{"compound": "CoMnAs", "space_group": "F-43m, no. 216", "system": "(331) slab", "method": "r²SCAN", "surface energy σ [J/m^2]": 1.60}
{"compound": "SrIrO3", "space_group": "R-3", "system": "(0001) surface", "method": "r²SCAN", "workfunction [eV]": 3.93, "observed": "SrIrO3 (orthorhombic perovskite, Pnma): work function = 5.3 eV (film, XPS secondary electron cut-off)"}
{"compound": "AlNa5KAs3", "space_group": "C2/m, no. 12", "method": "r²SCAN", "formation energy per atom [eV per atom]": -0.54}
{"compound": "Ga2HgO4", "space_group": "Pnma, no. 62", "system": "(110) slab", "method": "r²SCAN", "surface energy σ [J/m^2]": 0.99}
{"compound": "Cu3K5O4", "space_group": "Cmcm, no. 63", "method": "r²SCAN+U", "atomic volume [Å³ per atom]": 21.7}
{"compound": "InCo2Sc", "space_group": "Fm-3m, no. 225", "system": "(110) slab", "method": "r²SCAN", "workfunction [eV]": 4.26}
{"compound": "Ga2MgSiAs4", "space_group": "I-42m, no. 121", "system": "(102) slab", "method": "r²SCAN+rVV10", "E_vac − E_VBM [eV]": 5.32}
{"compound": "KNaGdScS4", "space_group": "P2/m", "method": "Meep, on r²SCAN with the gap of HSE06", "polarization extinction ratio (PER) of the wire grid at 193 nm [dB]": 59.3, "wire-grid transmittance T at λ = 193 nm [%]": 28}
{"compound": "Mg4Cu4InSn3", "space_group": "P-43m", "method": "r²SCAN", "spectral width of the transparent region above the lowest plasmon frequency [eV]": 0.00, "width of the photon-energy range with indefinite permittivity [eV]": 0.00, "CIELAB chroma C*ab": 54, "CIELAB lightness": 63, "a* value": 50, "colour coordinate b*": -20}
{"compound": "pyrochlore Hf2Tb2O7", "method": "HSE", "remark": "4f levels left out", "theoretical energy band gap [eV]": 4.80}
{"compound": "AlYSe2S", "space_group": "Pnma, no. 62", "system": "(101) slab", "method": "r²SCAN+rVV10", "surface energy σ [J/m^2]": 0.82}
{"compound": "PbTiS3", "space_group": "Pnma", "method": "HSE", "theoretical energy band gap [eV]": 1.25}